First-principles data

compound  space group  system  functional  remark  result  measured
Cu2SnTe3  Imm2, orthorhombic  (010)-plane biaxial strain: +0.5%  HSE06 hybrid DFT  -  volume 29.2 Å³/atom  -
TlIn4I5  R-3m, rhombohedral  -  HSE06 hybrid DFT  -  cell length a 4.983 Å; c-axis lattice parameter 61.09 Å; crystallographic density Dx 4.923 g cm⁻³; average nearest-neighbor distance ⟨dNN⟩ 3.522 Å  -
Rb3TeO3F3  R3, rhombohedral  -  r2SCAN meta-GGA  -  crystallographic density Dx 4.272 g cm⁻³; average nearest-neighbor distance ⟨dNN⟩ 2.197 Å; cell length a 6.508 Å; Rb-site bond distance averaged over the first neighbor shell 3.064 Å  -
Ta2W4Mo  R-3m, rhombohedral  uniaxial strain ε = -2.4% along [0001]  EAM (force field)  -  volume 16.2 Å³/atom  -
bismuth niobate  Cmc21, orthorhombic  uniaxial strain ε = +2% along [010]  PET-OMat-S (machine-learned potential)  -  volume 14.9 Å³/atom  unstrained BiNbO4 (P-1): volume = 13.55 Å³/atom (diffraction)
Nb2WS4Te2  P3m1, trigonal  -  PET-OMat-S (machine-learned potential)  doubtful: it includes the strain energy of another functional's geometry  formation energy -0.69 eV/atom  -
CsHSe  P21/m  -  SCAN  -  average electron effective mass 0.37 m_0  -
SnSSe  Pbcm  -  PET-OMat-S+D3(BJ) (machine-learned potential)  -  E_rel (reference: Ima2 ordering, 71% unlike pairs) -4.282 meV/atom  -
CO2  Fm-3m  -  rVV10  -  volume 7.9 Å³/atom  CO2 (Pa-3): volume = 14.82 Å³/atom (150 K, diffraction)
SrB2S4  R-3  +3% biaxial strain in the (0001) plane  MACE-MPA-0 (machine-learned potential)  -  volume 24.3 Å³/atom  unstrained SrB2S4 (R-3): volume = 21.93 Å³/atom (diffraction)
BeCd3S4  P-43m, cubic  -  r2SCAN meta-GGA  -  formation energy -0.85 eV/atom  -
AgAl2S4  P-42m  +1.5% biaxial strain in the (001) plane  HISS  -  density of states within about 0.2 eV of the Fermi energy 0.533 states/eV per atom; total energy per atom referenced to zero strain 2.939 meV/atom; average in-plane stress (tensile positive) 1.297 GPa  -
SbNO  I212121, orthorhombic  uniaxial strain ε = -4.5% along [001]  DFT-LDA  -  mh* (harmonic average over directions) 1.839 m_0; total energy per atom referenced to zero strain 1.325 meV/atom; stress along the uniaxial loading direction (positive for tension) -0.494 GPa  -
In2NbBr6  C2/m, monoclinic  -  r2SCAN meta-GGA  -  crystallographic density Dx 4.658 g cm⁻³; average nearest-neighbor distance ⟨dNN⟩ 2.732 Å; cell length a 12.57 Å; unit-cell edge length b 7.388 Å; c-axis lattice parameter 7.656 Å; lattice angle β of the conventional cell 126.5 °  -
Zr2RuCo  R-3m, rhombohedral  -  HSE06 hybrid DFT  not the ground state  volume 17.1 Å³/atom  -
ZrCo7  P-6m2, hexagonal  -  EAM (force field)  -  lowest optical phonon frequency at Γ (imaginary shown as negative) 94.72 cm-1  -